Task: estimate the PBE+D3(BJ) result for a 2D slab of Hf2 S6 V1 (C2/m, #12) (thickness 1 layer).
Answer: density of states within about 0.2 eV of the Fermi energy 0.473 states/eV per atom, spin polarization around the Fermi energy 96.87 % and largest on-site spin moment 0.976 μ_B

Q: What does DFT (PBEsol) give for the (010) facet of Cd1 Mg3 O4 (C2/m, #12) (6.2 Å thick layer)?
A: The E$_{vac}$ − E$_{CBM}$ is 3.55 eV.

Task: estimate the PBE+D3(BJ) result for a neutral titanium vacancy in S4 Se2 Sn2 Ti1 (P$\bar{3}$m1, #164) (36 atoms/cell) (remark: doubtful: the moment doesn't fit the electron count, so bands are partly filled on this k-mesh).
Answer: total spin moment m$_s$ of the cell 1.157 μ_B and largest on-site spin moment 0.119 μ_B

Task: estimate the r2SCAN meta-GGA result for Mo1 Si8 V1 W2 (P$\bar{1}$, #2) (remark: doubtful: it includes the strain energy of another functional's geometry).
Answer: mixing enthalpy with respect to C2/m WMoSi$_4$ and C2/m WVSi$_4$ 0.896 meV per atom

Q: What does DFT-LDA give for the (110) facet of theta-Al$_2$O$_3$ (11.3 Å thick layer)?
A: The ionisation energy is 5.71 eV.

Task: estimate the DFT (PBEsol) result for the (0001) facet of A-type La$_2$O$_3$ (18.1 Å thick layer).
Answer: ionisation energy 5.52 eV

Task: estimate the DFT (PBEsol) result for the (010) facet of FeB-type YNi (6.1 Å thick layer).
Answer: density of states within about 0.2 eV of the Fermi energy 0.667 states/eV per atom

Q: What does DFT (PBE) give for a (100) surface slab of Mo1 Nb1 (around 8 angstroms thick, outermost molybdenum swapped out for rhenium)?
A: The work function φ is 3.88 eV.

Task: estimate the DFT (PBEsol) result for a neutral silicon antisite on the germanium site (site 5 of 7) in Ge7 Si1 (P3m1, #156) (32-atom cell, Ge-rich growth conditions) (remark: doubtful: the reference from which the result counts may be unsound).
Answer: ΔE$_f$ -0.16 eV

Task: estimate the DFT (PBE) result for C3 Ta2 V1 (Immm, #71).
Answer: density of states within about 0.4 eV of the Fermi energy 0.461 states/eV per atom, unscreened plasma energy averaged over polarisation directions 5.972 eV, directionally averaged resistivity–mean free path product 8.153 10⁻¹⁶ Ω m² and mixing enthalpy with respect to Fm$\bar{3}$m TaC and Fm$\bar{3}$m VC 29.66 meV per atom

Q: What does r2SCAN meta-GGA give for a sheet of HfZrS2Se2 (Cm) (2 layers) (remark: doubtful)?
A: The electron effective mass is 0.42 m_0.

Q: What does DFT-LDA give for a 2D slab of Sb4 Se1 Te5 (P2/m, #10) (thickness 1 layer)?
A: The ionisation energy is 4.96 eV.

Q: What does DFT-LDA give for the (11-20) surface of GaAlAsSb (R3m) (6.2 Å film)?
A: The E$_{vac}$ − E$_{CBM}$ is 5.01 eV.

Q: What does r2SCAN+rVV10 give for a sheet of ZrPtSe2Te2 (Pm) (2 layers) (remark: doubtful: so small a gap may close between the k-points)?
A: The calculated band gap is 0.04 eV.

Q: What does PBE+D3(BJ) give for the (101) facet of Ca1 F4 Sr1 (P4/mmm, #123) (12.9 Å thick layer)?
A: The calculated min. direct gap is 6.687 eV.

Task: estimate the SevenNet-l3i5 (machine-learned potential) result for purple gold (AuAl$_2$).
Answer: longitudinal sound speed in the polycrystalline material 4.179 km s⁻¹, polycrystalline shear wave velocity 1.674 km s⁻¹ and Debye temperature from elastic constants 213.2 K
In experiments on it, the Debye temperature is 297 K (CaF2 type, calorimetric, from 1.4-4.2 K heat capacity, low-temperature calorimetry).

Q: What does DFT (PBE) give for the (010) facet of beta-NaAlO$_2$ (7.1 Å thick layer)?
A: The calculated band gap is 3.00 eV.

Q: What does r2SCAN meta-GGA give for the (110) surface of TaP (I41md) (7.1 Å film)?
A: The work function φ is 4.13 eV.

Q: What does DFT-LDA give for Mo4 S1 Se7 (R3m, #160)?
A: The calculated band gap is 0.69 eV.

Q: What does PW91 give for a neutral carbon self-interstitial in C5 Hf1 Si4 (I$\bar{4}$, #82) (relative to the pure elements, supercell of 40 atoms) (remark: doubtful: it includes the strain energy of another functional's geometry)?
A: The ΔE$_f$ is 4.79 eV.

Task: estimate the SCAN result for Fe$_2$AlB$_2$ MAB phase.
Answer: density of states within about 0.2 eV of the Fermi energy 0.178 states/eV per atom, spin polarization around the Fermi energy 33.29 % and largest on-site spin moment 1.546 μ_B
In the lab, Fe2AlB2 (Cmmm) shows an ordered moment of 1 μB (orthorhombic AlFe2B2 type, powder, for Fe, magnetometry).

Task: estimate the DFT-LDA result for a neutral Lu vacancy in half-Heusler LuPtBi (F-43m) (24-atom cell, from the pure elements).
Answer: ΔE$_f$ 3.89 eV

Q: What does DFT (PBE) give for Mg1 O4 Sr1 (P2$_1$/c, #14)?
A: The electron effective mass is 1.19 m_0.

Task: estimate the r2SCAN meta-GGA result for Cl substituting for O (next to 1 Cr and 2 Mn) in CrMnO4 (Cmmm) (1 in 16).
Answer: density of states within about 0.4 eV of the Fermi energy 0.206 states/eV per atom, spin polarization around the Fermi energy -97.54 %, total spin moment m$_s$ of the cell 3 μ_B and largest on-site spin moment 2.346 μ_B